We ran PBEsol+D3(BJ) on the (10-11) facet of hexagonal lanthanum oxysulfide (film thickness 6.2 Å) and found that its EA is 1.80 eV.
We ran LDA on a two-dimensional (2D) nanosheet of α-molybdenum(VI) oxide (Pnma) (2 layers thick) and found that its EA is 7.12 eV. Experiment gives MoO3 (Pnma) an electron affinity of 6.4 eV.
We ran PBE on the (10-11) surface of ilmenite-type NaNbO3 (R-3) (8.9 Å film) and found that its EA is 2.59 eV.
We ran LDA on the (010) facet of ordered Al0.5Ga0.5As (Cm) (film thickness 6.0 Å) and found that its EA is 4.73 eV.
When the (010) facet of ordered Hf0.5Zr0.5O2 (Pmmn) (film thickness 7.1 Å) is calculated with HSE06@PBE, the EA is 1.60 eV.
We ran WC on the (110) facet of zinc blende Si0.5Ge0.5 (F-43m) (hydrogen-terminated film, 9.8 Å thick) and found that its EA is 3.40 eV.
When a two-dimensional (2D) nanosheet of Pt3Se4S2 (R3) (number of layers: 1) is calculated with LDA (remark: doubtful), the EA is 4.39 eV.
We ran RPBE on the (100) facet of ordered CdSe0.5S0.5 (Pmn21) (film thickness 6.4 Å) and found that its EA is 3.95 eV.
When the (010) facet of cotunnite-type barium chloride (film thickness 4.7 Å) is calculated with PBEsol, the EA is 2.13 eV.
When the (001) facet of α-tin (Fd-3m) (hydrogen-terminated film, 11.4 Å thick) is calculated with PBEsol, the EA is 4.23 eV.
We ran LDA on the (100) facet of AgLiF2 (Pmn21) (film thickness 9.4 Å) and found that its EA is 5.31 eV.
When the (11-20) facet of ordered CdS0.8Se0.2 (R3m) (film thickness 4.2 Å) is calculated with PBE, the EA is 3.91 eV.
When the (11-20) facet of LaNaOSe (R3m) (film thickness 6.0 Å) is calculated with PBE, the EA is 2.51 eV.
When a sheet of alpha-GeSe (Pnma) (1 layer) is calculated with PBE, the EA is 3.39 eV. In experiments on GeSe (Pnma), the electron affinity is 4.27 eV (ionisation energy less the band gap).
When the (001) surface of KI (Fm-3m) (17.5 Å film) is calculated with PBE, the EA is 1.83 eV. When KI (Fm-3m) is measured, the electron affinity is 1.1 eV.
When the (010) facet of Au2O3 (auric oxide) (Fdd2) (film thickness 6.5 Å) is calculated with PBE, the EA is 6.43 eV.
When the (010) facet of baddeleyite (zirconium dioxide) (film thickness 5.2 Å) is calculated with r2SCAN, the EA is 1.31 eV. In the lab, ZrO2 (phase not stated) shows an electron affinity of 2.4 eV.
When the (11-20) facet of CuPt-ordered GaP0.5As0.5 (R3m) (film thickness 7.8 Å) is calculated with PW91, the EA is 3.97 eV.
When the (100) facet of AlIn2N3 (Cmc21) (film thickness 5.1 Å) is calculated with HSE06@PBE, the EA is 4.29 eV.
We ran HSE06@PBE on a two-dimensional (2D) nanosheet of 1T-hafnium diselenide (number of layers: 1) and found that its EA is 4.60 eV.
We ran revPBE+D3 on the (10-10) surface of wurtzite ZnS (P63mc) (9.7 Å film) and found that its EA is 3.21 eV. In experiments on ZnS (cubic, F-43m), the electron affinity is 3.9 eV (298 K).
We ran PBEsol+D3(BJ) on a slab model of the (110) surface of InSb (indium(III) antimonide) (around 14 Å in thickness) and found that its EA is 3.74 eV.
We ran HSE06@PBE on the (111) facet of Cs2SnI6 (cesium hexaiodostannate) (Fm-3m) (film thickness 20.9 Å) and found that its EA is 5.22 eV.
When the (001) facet of monoclinic silver(I) telluride (film thickness 15.2 Å) is calculated with HSE06, the EA is 4.18 eV.